Calculated properties

At the r²SCAN level, P_C in a sheet of C (1 in every 32 substituted) shows a calculated occupied-unoccupied gap of 0.578 eV. At the HSE06@PBE level, In_Al in GaAlO3 [No. 2] (1 in every 6 substituted) shows a calculated largest gap near E_F of 4.596 eV and a calculated occupied-unoccupied gap of 4.596 eV. As measured, GaAlO3 (alloy, R-3c) has a band gap of 6.45 eV (film, XPS energy-loss onset).